Computed values

Crystal  Space group  Case  Method  Mean atomic volume [Å^3/atom]  experimental value
Ag2 Hg1 Se3 Si1 Te1  Cm  -0.75% biaxial strain in the (010) plane  PET-OMat-S (machine-learned potential)  27.9  -
Ag2 Ca1 Se4  I4_1/a  at 1 GPa  r²SCAN  24.1  -
Mg7Tl  P-6m2  -  r²SCAN  22.5  -
TiMo2Ru3  P-6m2  -  GGA-PBEsol  14.3  -
Ba3 O9 W2  R-3m  at 3 GPa  GGA-PBEsol  13.6  Ba3 O9 W2 (R-3c) at ambient pressure: volume = 14.77 Å³/atom (diffraction)
HfCo6Ge6  P6/mmm  -0.8% biaxial strain in the (10-10) plane  GGA-PBEsol  12.6  -
ordered Hf1.5Ti0.5Cu  Amm2  -  r²SCAN  17.7  -
Fe2 Nb1 Zr3  P4/mmm  -  r2SCAN+rVV10  17.2  -